Formula; Symmetry; Case; Functional; Remark; Computed band gap [eV]; expt.
Al5N3P2; #160; -; HISS; doubtful; 0.47; -
GaAl3N4; P3m1; -; PBEsol; -; 3.31; Al0.75Ga0.25N (alloy, wurtzite, P63mc): band gap = 5.25 eV (film, 300 K, deep-UV photoluminescence)
CaPbSn2Te4; P2/m; -; evGW0@r2SCAN; -; 0.76; -
ordered CdS0.25Se0.75; #6; -; r²SCAN; -; 1.17; -
Ag3TeF; R3; -; HSE06; -; 1.17; -
AgHg2GaTe4; #121; -; HSE06; -; 0.55; -
In4S3SeTe2; R3m; -; LDA; -; 0.00; -
Mg2Hg2TeSe3; #42; -; B3LYP+SOC; -; 1.38; -
SrO3; #41; under 5 GPa; LDA; -; 2.17; -
Mo3Zn; #223; -; HSE06; -; 0.00; -
La3RhAl3Sn2; #189; -; r2SCAN+D3(BJ); -; 0.00; -
TiNiCuIn; F-43m; -; PBEsol+DMFT; -; 0.00; -
Cd2SnSiSb4; #121; -; SG4; -; 0.00; -
Ba2C; #129; -; PBEsol; -; 0.00; -
LuScO2S; #99; at the lattice parameters of LaScO2S; TPSSh; -; 3.74; -
3R-MoS2; #160; [11-20] axis strained by +3%, remaining dimensions unchanged; r2SCAN+D3(BJ); -; 0.73; -
NbTiGe; I4/mmm; on the lattice of NbNiGe; HSE06; -; 0.00; -
CuMgBi; #12; -; r²SCAN; -; 0.00; -
Cu4SnGeS6; #8; -; HSE12; -; 1.08; -
HfNiPtPd; #47; at the lattice parameters of HfRhPtPd; LDA; -; 0.00; -
Mo4Se3; #166; -; optB86b-vdW; -; 0.00; -
Rb2AuH5; #107; -; rSCAN; -; 1.89; -
SrAgAuAl3; P63/mmc; -; HSE06; -; 0.00; -
Hf2TiRu3Fe3Ge3; #44; -; AM05; -; 0.00; -